Computed values

According to r2SCAN+rVV10, a neutral Ge antisite on the Si site in Ge3Si3N8 (R-3m, no. 166) (28-atom host supercell) has a calculated widest gap in the density of states around EF of 2.985 eV and a calculated energy of the lowest unoccupied state relative to the highest occupied state of 2.985 eV.

According to DFT-PBE, Fe4Ni (I4/mmm, no. 139) has a spin polarisation of the electronic states near the Fermi level of -59.14 % and a maximum atom-resolved spin moment of 2.712 Bohr magnetons.

At the DFT-PBE level, substitutional Fe on the Ti site in HfTiH4 (R-3m, no. 166) (1 out of 4) shows a unit-cell edge length a of 3.220 Å, a c-axis length of 15.69 Å, an average of the 8 shortest interatomic distances from the doping site of 1.834 Å and a lattice volume change on a per-atom basis of -2.954 %.

In the lab, SnO2 (P42/mnm) shows a band gap of 3.6 eV (300 K, optical). According to DFT-PBEsol, cassiterite (SnO2) has a calculated widest gap in the density of states around EF of 0.863 eV and a calculated energy of the lowest unoccupied state relative to the highest occupied state of 0.863 eV.